First-principles data

We ran ωB97X on Kr (Im-3m) and found that its theoretical band gap is 12.93 eV. In the lab, Kr (Fm-3m) shows a band gap of 11.59 eV. We ran r2SCANh on InGaB2As4 (Cm, monoclinic) (at 2.5 GPa) and found that its theoretical band gap is 0.96 eV. We ran DFT-HSE06 on silica (P6322, hexagonal) (-3% uniaxial strain along [1-100], other dimensions held) and found that its theoretical band gap is 7.38 eV. As measured, unstrained SiO2 (phase not stated) has a band gap of 9.0 eV (300 K). When sodium uranium oxide (NaUO4) (R-3m, rhombohedral) (+1.2% biaxial strain in the (0001) plane) is calculated with DFT-r2SCAN, the theoretical band gap is 0.00 eV. We ran DFT-r2SCAN on the V-Cr compound VCr7 (I4/mmm, tetragonal) and found that its theoretical band gap is 0.00 eV. When ZrTi2S3Se3 (Cm, monoclinic) (on the lattice of Hf2ZrS3Se3) is calculated with rev-vdW-DF2 (remark: doubtful: the gap is so narrow that the bands may be crossed or inverted), the theoretical band gap is 0.08 eV. We ran SOGGA on Cs2HfF4Br2 (C2/m, monoclinic) (+1% biaxial strain in the (001) plane) and found that its theoretical band gap is 4.94 eV. We ran DFT-HSE06 on HgZn3S2Se2 (R3m, rhombohedral) (+2% biaxial strain in the (0001) plane) and found that its theoretical band gap is 1.19 eV. We ran DFT-PBEsol on AuCu3-type YPd3 and found that its theoretical band gap is 0.00 eV. In experiments on it, the band gap is 0 eV (a metal, no gap). When scandium zirconium iron germanide (ScZrFeGe2) (C2/m, monoclinic) is calculated with DFT-HSE06, the theoretical band gap is 0.00 eV. We ran DFT-PBEsol on Cs3KRb2O6 (Imm2) (-1.2% biaxial strain in the (001) plane) and found that its theoretical band gap is 1.80 eV. When scandium titanium oxide (ScTiO3) (Pmn21, orthorhombic) is calculated with DFT-HSE06, the theoretical band gap is 0.82 eV. When the Ta-Zn-Al compound TaZnAl2 (I4/mmm, tetragonal) is calculated with MS2, the theoretical band gap is 0.00 eV. We ran DFT-PBEsol on mercury beryllium phosphide (HgBeP) (P63/mmc, hexagonal) and found that its theoretical band gap is 0.00 eV. We ran RS-DDH on Sr2TaNO3 (Immm, orthorhombic) (+3% biaxial strain in the (001) plane) and found that its theoretical band gap is 1.86 eV. We ran HSE06+D3(BJ) on C10H12Cl2AgN4O2 (P-1, triclinic) (at 1.5 GPa) and found that its theoretical band gap is 0.00 eV. We ran DFT-PBEsol on platinum telluride (Pt4Te) (P-421c, tetragonal) and found that its theoretical band gap is 0.00 eV. When C8H6Te2 (P21/c, monoclinic) is calculated with GW (G0W0 from PBEsol), the theoretical band gap is 3.34 eV. When Hf2SnS2Se4 (P3m1, trigonal) (at 3 GPa) is calculated with HSE06+D3, the theoretical band gap is 0.91 eV. When GaAl5As6 (Pmm2) (-1.2% biaxial strain in the (001) plane) is calculated with DFT-PBEsol, the theoretical band gap is 1.22 eV. We ran DFT-PBEsol on the Co-Ni-Pt-Cu compound Co2Ni3Pt5Cu6 (P1, triclinic) (P1 order with 62% unlike pairs) and found that its theoretical band gap is 0.00 eV. When InAl2GaAs2Sb2 (Cm, monoclinic) is calculated with DFT-HSE06, the theoretical band gap is 1.04 eV. We ran DFT-HSE06 on the Hf-Ti-Ru compound Hf2TiRu (P4/mmm, tetragonal) (+1.5% biaxial strain in the (001) plane) and found that its theoretical band gap is 0.00 eV. We ran vdW-DF3-opt1 on TaSi5CGe5 (P3m1, trigonal) and found that its theoretical band gap is 0.00 eV. When 3R-tantalum disulfide (+1% biaxial strain in the (0001) plane) is calculated with r2SCAN+D3(BJ), the theoretical band gap is 0.00 eV. When AuH4WNTe4 (I-4, tetragonal) (on the lattice of AgH4WNTe4) is calculated with HSE06+D3, the theoretical band gap is 0.96 eV. We ran BLYP on ScGe3O6H3 (R3m, rhombohedral) (at 3 GPa) and found that its theoretical band gap is 1.86 eV. We ran DFT-HSE06 on niobium tungsten chromium nitride (NbW4CrN6) (P-6m2, hexagonal) (spins alternating (0001) planes) and found that its theoretical band gap is 0.00 eV. When epsilon-bismuth oxide is calculated with DFT-HSE06, the theoretical band gap is 3.28 eV. Experiment gives Bi2O3 (α, monoclinic, P21/c) a band gap of 2.85 eV. We ran DFT-PBEsol on anti-K2NiF4-type Ca4Bi2O (+0.5% uniaxial strain along [100]) and found that its theoretical band gap is 0.71 eV. When the Cr-Co compound Cr3Co7 (C2/m, monoclinic) (on the lattice of Cr3Ir7) is calculated with DFT-PBEsol (remark: doubtful), the theoretical band gap is 0.00 eV. We ran DFT-r2SCAN on yttrium gold silicide (YAuSi) (P63/mmc, hexagonal) and found that its theoretical band gap is 0.00 eV.